ZnSe in P63mc (on the lattice of ZnS) was studied in DFT (PBEsol), where its lowest zone-centre optic mode frequency (negative when imaginary) equals 16.06 1/cm and its mean high-frequency relative permittivity equals 7.064. As measured, unstrained ZnSe (F-43m) has an electronic permittivity of 5.9.

MoW in P4/mmm (at the lattice parameters of WRu) was studied in PET-MAD-S 1.6 (machine-learned potential), where its lowest zone-centre optic mode frequency (negative when imaginary) equals 166.4 1/cm.

PbGe2SiO8 in Cmm2 was studied in PET-OMAD-S (machine-learned potential), where its lowest zone-centre optic mode frequency (negative when imaginary) equals 96.08 1/cm.

magnesium chloride in Pnnm was studied in DFT (r2SCAN), where its lowest zone-centre optic mode frequency (negative when imaginary) equals 59.38 1/cm.

β-silicon nitride was studied in r²SCAN+D4, where its lowest zone-centre optic mode frequency (negative when imaginary) equals 184.2 1/cm and its mean high-frequency relative permittivity equals 3.997. Experiment gives Si3N4 (P63/m) an electronic permittivity of 4.

GeSi in P-3m1 (ε_biax = +4.5% in the (0001) plane) was studied in revPBE, where its lowest zone-centre optic mode frequency (negative when imaginary) equals 48.15 1/cm.

Within DFT (LDA), BiInNi3 in P-6m2 is found to have a lowest zone-centre optic mode frequency (negative when imaginary) of 69.50 1/cm.

Within PET-OMat-S (machine-learned potential), HfN2V in P-6m2 ((0001) in-plane biaxial strain of +2.4%, no out-of-plane cell relaxation) is found to have a lowest zone-centre optic mode frequency (negative when imaginary) of 140.7 1/cm.

gallium(II) sulfide in R-3m (ε_biax = +1.2% in the (0001) plane) was studied in r²SCAN+rVV10, where its lowest zone-centre optic mode frequency (negative when imaginary) equals 75.51 1/cm.

Within MACE-MPA-0 (machine-learned potential), CaO6PbTi2 in I4mm is found to have a lowest zone-centre optic mode frequency (negative when imaginary) of -50.25 1/cm.

Within DFT (LDA), Cl2Cu2Se in Pmmm is found to have a lowest zone-centre optic mode frequency (negative when imaginary) of 14.16 1/cm.

Within DFT (PBEsol), PtNiSi2 in Pmc21 (at 15 GPa) is found to have a lowest zone-centre optic mode frequency (negative when imaginary) of 94.80 1/cm.